With DFT (PBE), we obtain for cubic HfO2 [Fm-3m] an elastic stiffness coefficient c44 of 66.21 GPa, a Voigt-Reuss-Hill Poisson ratio ν_VRH of 0.305, a v_L (polycrystal) of 6.132 km s⁻¹, a transverse wave speed c_T in a polycrystalline solid of 3.248 km s⁻¹ and a Debye temperature from elastic wave velocities of 487.9 K. As measured, HfO2 (P21/c) has a Debye temperature of 484 K (polycrystal, from elastic constants, from sonic-resonance elastic moduli). As measured, HfO2 (phase not stated) has a Poisson's ratio of 0.2.
Calculations on Ta2W3CN4 [Cm] with PET-MAD-S 1.6 (machine-learned potential) yield an arithmetic mean of the Voigt and Reuss shear moduli of 167.1 GPa and an E_Hill of 421.9 GPa.
Calculations on Sc3CoC4 [Immm] (-2% biaxial strain parallel to (001)) with PET-MAD-S 1.6 (machine-learned potential) yield a cell volume per atom of 10.7 Å^3/atom. In experiments on unstrained Sc3CoC4 (Immm), the volume is 11.11 Å³/atom (293 K, diffraction).
Calculations on AuAgPb2 [Fm-3m] with r2SCAN meta-GGA yield a DOS near E_F (about ±0.2 eV) of 0.400 states/eV per atom and a mean Fermi speed of 8.743 10⁵ m/s.
With DFT (PBE), we obtain for ZrNiSi2 [Pmn21] ([001] axis strained uniaxially by -3%) a unit cell dimension a of 3.902 angstrom, a cell length b of 5.777 angstrom, a c-axis lattice parameter of 5.071 angstrom, a crystal density of 5.987 g/cm^3, an average distance from each atom to its closest neighbor of 2.465 angstrom and a shortest Ni nearest-neighbour distance of 2.389 angstrom.
Calculations on ZrMo3N4 [C2/m] with DFT (PBEsol) yield a mean Mo-site bond distance (CN = 6) of 2.197 angstrom.
With r2SCAN meta-GGA, we obtain for Si3Ge2Sn [Imm2] (+2.4% biaxial strain parallel to (001), zero out-of-plane strain) an average distance from each atom to its closest neighbor of 2.475 angstrom, a shortest Sn nearest-neighbour distance of 2.590 angstrom and a largest Sn–ligand distance in the first coordination shell of 2.626 angstrom.
With DFT (PBE), we obtain for MgZnSe2 [P4/mmm] (remark: without LO-TO splitting) a highest-frequency Γ mode without LO–TO splitting of 215 cm^-1.
Calculations on InGaPAs [R3m] with DFT (PBEsol) yield a formation energy of -0.26 eV atom⁻¹.
With DFT (PBEsol), we obtain for In2GaAlO6 [P-6m2] (+1% biaxial strain parallel to (0001), zero out-of-plane strain) a strain energy per atom of 3.107 meV atom⁻¹ and a mean biaxial stress (tension positive) of 4.048 GPa.
Calculations on HfNbC2 [R-3m] with DFT (PBE) yield a formation energy of -0.83 eV atom⁻¹.
With DFT-LDA, we obtain for a freestanding sheet of ZrVAs2Cl2 a theoretical VBM–CBM gap of 0.00 eV.
With PBE+U, we obtain for Sr2GdAu2 [Pnnm] a formation energy of -0.61 eV atom⁻¹.
With DFT (PBEsol), we obtain for Sn4C3Ge [P3m1] (+0.75% biaxial strain parallel to (11-20)) a cell volume per atom of 18.6 Å^3/atom.
With DFT (PBEsol), we obtain for Ti4Nb4Si5Ge3 [Pm] ([100] axis strained uniaxially by +1.5%) a DOS near E_F (about ±0.4 eV) of 0.553 states/eV per atom, a strain energy per atom of 0.715 meV atom⁻¹ and an applied uniaxial stress (σ > 0 for tension) of 1.169 GPa.
With PET-OMat-S (machine-learned potential), we obtain for LaTaO4 [P-4m2] (under 4 GPa pressure) a cell volume per atom of 12.4 Å^3/atom. When LaTaO4 (Cmc21) at ambient pressure is measured, the volume is 13.72 Å³/atom (diffraction).
Calculations on Ga5AlN6 [Cm] with HSE06 hybrid DFT yield a theoretical lowest direct bandgap of 3.596 eV.
Calculations on Ni2GeSi [Pmn21] with DFT (PBEsol) yield a unit cell dimension a of 3.393 angstrom, a cell length b of 5.234 angstrom, a c-axis lattice parameter of 5.614 angstrom, a crystal density of 7.265 g/cm^3, an average distance from each atom to its closest neighbor of 2.295 angstrom and a shortest Ni nearest-neighbour distance of 2.256 angstrom.
Calculations on Al2PAs [P213] with GFN1-xTB (tight binding) yield a lowest q = 0 optical phonon frequency ν_opt (minus sign if imaginary) of 73.71 cm^-1.
With DFT (PBEsol), we obtain for rock-salt BaSe [Fm-3m] (+2.4% uniaxial strain along [111]) a unit cell dimension a of 6.568 angstrom, a crystal density of 5.074 g/cm^3, an average distance from each atom to its closest neighbor of 3.284 angstrom, a shortest Ba nearest-neighbour distance of 3.284 angstrom, a largest Ba–ligand distance in the first coordination shell of 3.284 angstrom and a mean ε_trans of -0.772 %. In experiments on unstrained BaSe (Fm-3m), a = 6.6 Å. In experiments on unstrained BaSe (cubic, Fm-3m), the density is 5.02 g/cm³ (298 K).
Calculations on HfSnPtSe6 [P3m1] ([1-100] axis strained uniaxially by +2%) with PBE+D3(BJ) yield a theoretical VBM–CBM gap of 0.00 eV.
With r2SCAN meta-GGA, we obtain for IrRh [P4/mmm] a crystal density of 17.48 g/cm^3 and an average distance from each atom to its closest neighbor of 2.704 angstrom.
Calculations on PtGe2 [Pnnm] with LDA (VWN) yield a DOS near E_F (about ±0.2 eV) of 0.376 states/eV per atom.
With DFT (PBE), we obtain for low quartz (SiO2) (+1.6% biaxial strain parallel to (0001)) a cell volume per atom of 13.8 Å^3/atom. As measured, unstrained SiO2 (P3221) has a volume of 12.54 Å³/atom (diffraction).